DFT results

- Tl3CuNb2Se12 (space group #14): HSEsol calculated smallest direct band-gap energy E_g,dir 1.64 eV
- CoP (space group Pnma): HSE06 incompressibility 203 GPa
- Sm2Mn3Sb4S12 (space group #12): MS2 (remark: 4f moments left out) spin moment per Mn atom 4.19 μB
- RbPb2Br5 (space group #140): HSE06+D3 lattice constant a 8.327 angstrom, lattice parameter c 14.252 angstrom [measured: a = 8.43, c = 14.5 Å (K3_4)]
- KBiSe2 (space group R-3m): r²SCAN formation energy per atom -0.92 eV per atom
- Ga4SnSe7 (space group #7): r²SCAN volume per atom 27.1 Å^3/atom [measured: volume = 26.25 Å³/atom (293 K, diffraction)]
- rock salt InTe: RPBE volume per atom 32.4 Å^3/atom [measured: volume = 29.22 Å³/atom (diffraction)]
- BaV6O11 (space group #194): HSE06 formation energy per atom -2.78 eV per atom
- Cs2Hg3I8 (space group #8): vdW-DF-cx lattice constant a 7.346 angstrom, b 21.809 angstrom, lattice parameter c 7.628 angstrom, beta 110.35 degrees
- CsYHgSe3 (space group #63): LAK lattice constant a 4.350 angstrom, b 16.193 angstrom, lattice parameter c 11.286 angstrom [measured: a = 4.223, b = 15.839, c = 10.997 Å (153 K, diffraction, on the paper's own axes)]
- beta-MgMoO4: r²SCAN lattice constant a 10.289 angstrom, b 9.276 angstrom, lattice parameter c 7.042 angstrom, beta 107.12 degrees
- BaIrO3 (space group #221): revPBE+D3 volume per atom 13.2 Å^3/atom [measured: volume = 13.79 Å³/atom (diffraction)]
- Fe2CoGa (space group #216): HSE06+D3 lattice constant a 5.744 angstrom
- NbF5 (space group #12): MACE-MPA-0 (a learned potential that was trained on PBE), at its own relaxed structure and not DFT's volume per atom 18.0 Å^3/atom [measured: volume = 14.72 Å³/atom (diffraction)]
- 1T-CrTe2: vdW-DF2 formation energy per atom -0.18 eV per atom
- rock salt SnTe: PBEsol volume per atom 31.1 Å^3/atom [measured: volume = 31.45 Å³/atom (diffraction)]